Simulation summary

At the r2SCAN+rVV10 level, GeTeSe in #11 shows a theoretical VBM–CBM gap of 0.00 eV.

At the r²SCAN level, RhCuGa2 in #225 shows a theoretical VBM–CBM gap of 0.00 eV.

In the lab, YPtSb (F-43m) shows a band gap of 0.16 eV (high-temperature resistivity). According to HSE, YPtSb in F-43m has a theoretical VBM–CBM gap of 0.87 eV.

According to r²SCAN, ThPt2Zn4 in #139 has a theoretical VBM–CBM gap of 0.00 eV.